rock-salt VC in Fm-3m, at 20 GPa | DFT-PBEsol | volume: 8.3 Å³/atom; vs experiment: VC (Fm-3m) at ambient pressure: volume = 9.14 Å³/atom (diffraction)
ZrSSe in P3m1 | optB88-vdW | volume: 24.4 Å³/atom
SnGe in P$\bar{3}$m1 | PET-MAD-S 1.6 (machine-learned potential) | volume: 29.5 Å³/atom
CsKMnO$_{3}$ in Cmcm | PBE+U | volume: 18.2 Å³/atom
Hf$_{2}$TaNi$_{2}$Si$_{3}$ in Cm, biaxial ε$_{∥}$ = -0.8%, (001) plane | SevenNet-0 (machine-learned potential) | volume: 14.7 Å³/atom
MnFe$_{2}$ in C2/m, -1.5% axial strain in the [100] direction | MEAM (force field) | volume: 11.9 Å³/atom
MgGeN2 in P3m1, -2.25% biaxial strain in the (0001) plane | DFT (LDA) | volume: 11.3 Å³/atom
SnSiO$_{4}$ in I4$_{1}$/a | rigid-ion Morse (force field) | volume: 10.1 Å³/atom
Y2InGaO6 in P-3m1 | DFT-PBEsol | volume: 14.0 Å³/atom
Ag$_{2}$S in Cmcm, biaxial ε$_{∥}$ = +2.4%, (100) plane | DFT-PBEsol | volume: 20.0 Å³/atom; vs experiment: unstrained Ag2S (P21/c): volume = 18.90 Å³/atom (diffraction)
Hg$_{4}$S$_{3}$Se in R$\bar{3}$m, under 1.5 GPa pressure | PW91 | volume: 22.0 Å³/atom
Nb4SiCN2 in C2/m | SevenNet-0 (machine-learned potential) | volume: 13.3 Å³/atom
CsCl-type RbBr in Pm$\bar{3}$m | MACE-MPA-0 (machine-learned potential) | volume: 36.7 Å³/atom; vs experiment: RbBr (Fm-3m): volume = 40.65 Å³/atom (diffraction)
GdAgSi$_{2}$ in C2/m | PBE+U | volume: 19.8 Å³/atom
Ga$_{2}$SeS in P6$_{3}$mc, +2% axial strain in the [1$\bar{1}$00] direction | PBEsol+D3 | volume: 22.6 Å³/atom
PtPd$_{3}$CuAl$_{3}$ in P4mm | DFT (r2SCAN) | volume: 14.0 Å³/atom
PdMnS$_{2}$ in Pmm2 | DFT-PBEsol (remark: not the ground state) | volume: 18.2 Å³/atom
3C-GaP | DFT-PBE | volume: 21.0 Å³/atom; vs experiment: volume = 20.24 Å³/atom (diffraction)
half-Heusler TaFeSb | DFT (LDA) | volume: 16.7 Å³/atom
cubic SnTe | MS2 | volume: 30.8 Å³/atom; vs experiment: volume = 31.45 Å³/atom (diffraction)
Ru2CoSn in Fm-3m | MACE-MPA-0 (machine-learned potential) | volume: 14.6 Å³/atom
In$_{3}$AlP$_{3}$As in P3m1, -0.75% axial strain in the [0001] direction | DFT (r2SCAN) | volume: 24.9 Å³/atom
Nb$_{3}$Mo in Fm$\bar{3}$m | DFT-PBE | volume: 17.4 Å³/atom
Ge$_{2}$Si in I$\bar{4}$m2, biaxial ε$_{∥}$ = +1%, (001) plane | DFT-PBEsol | volume: 22.2 Å³/atom